DFT results

Crystal; Symmetry; System; Theory; Volume [Å³ per atom]; experiment
CsLiCd3S4; Cm; no spin; r2SCANh; 25.7; -
pyrite-type palladium dinitride; -; -; DFT (r2SCAN); 10.6; -
Ti2Ni3Zn; P-3m1; -; DFT (r2SCAN); 12.7; -
Sc6Ni2Pd; Immm; -; DFT (r2SCAN); 19.2; -
NaCdVO4; Cmcm, no. 63; -; DFT (r2SCAN); 13.4; volume 13.19 Å³/atom (diffraction)
kesterite Cu2ZnSiTe4; -; -; DFT (r2SCAN); 26.5; -
PoO2 (polonium(IV) oxide); Fm-3m, no. 225; -; DFT (r2SCAN); 13.5; volume 14.93 Å³/atom (diffraction)
Mn2Al; I4/mmm, no. 139; -; DFT (r2SCAN); 13.5; -